r2SCAN+SOC gives gallium replacing copper (GaCu) in infinite-layer SrCuO₂ in P4/mmm (1/8 substitution) a density of states within about 0.4 eV of the Fermi level of 0.153 states/eV per atom. PET-OMat-S (machine-learned potential) gives GdCoBC in Cc a transverse speed of sound in a polycrystal of 2.921 km/s and an elastic Debye temperature of 412.2 K. optB88-vdW gives ordered WS₁.₅Se₀.₅ in Cm a hole mass (harmonic mean over directions) of 0.735 m_e. HSEsol gives a nanosheet of Zr₂TiPdTe₈ a calculated gap between filled and empty levels of 0.199 eV. HSE predicts that a (100) slab of Rh2O3(II)-type ferric oxide (film thickness 6.9 Å) has an ionization energy of 5.23 eV. When Fe2O3 (hematite (alpha, corundum type), R-3c) is measured, the ionisation energy is 6.6 eV (film, photoelectron spectroscopy). GGA-PBEsol predicts that TiNb₂Ga₄ in I4/mmm has a bulk modulus of 141 GPa. r²SCAN gives gallium replacing zinc (GaZn) (next to 4 S) in Zn₆S₅Se in C222 (1/12 substitution) a lattice constant a of 5.475 Å, a lattice constant b of 16.38 Å, a lattice constant c of 5.477 Å, a mean distance from the doped site to its 4 nearest neighbours of 2.450 Å and a change in volume per atom of 1.964 %. HSE gives a (101) slab of Ti₃ZnAl₂ in P4/mmm (film thickness 10.8 Å) a density of states within about 0.2 eV of the Fermi level of 0.624 states/eV per atom. SevenNet-0 (machine-learned potential) predicts that Ti₃IrO in Cmcm (remark: doubtful: it relaxed to a cell whose proportions differ from the given one's by over 8%) has a shear modulus (Hill average) of 72.87 GPa, a Young's modulus (Hill average) of 193.4 GPa, a Poisson's ratio (Hill average) of 0.327, a longitudinal speed of sound in a polycrystal of 5.769 km/s, a transverse speed of sound in a polycrystal of 2.923 km/s and an elastic Debye temperature of 407.7 K. GGA-PBEsol gives the (100) surface of Sc2Co2Si in C2/c (12.7 Å film) a work function of 3.74 eV. GGA-PBEsol predicts that europium(II) hydride in Pnma has a volume of 12.4 Å³/atom. Measurements on EuH2 (Pnma) find a volume of 14.20 Å³/atom (diffraction). BEEF-vdW predicts that a (101̄0) slab of ZrNi₂Si in P6₃/mmc (film thickness 6.8 Å) has a density of states within about 0.2 eV of the Fermi level of 0.891 states/eV per atom.